With GW (G0W0 from r2SCAN), we obtain for BaBi2Nb2O9 (I4/mmm) a calculated E_g of 2.9 eV. In experiments on it, the band gap is 3.3 eV (powder, UV-visible absorption edge).

With r²SCAN, we obtain for Ag₃Sc (Pmmn) a hyperbolic window width of 0.00 eV and an interband ε_2 averaged over 800–2500 nm of 29.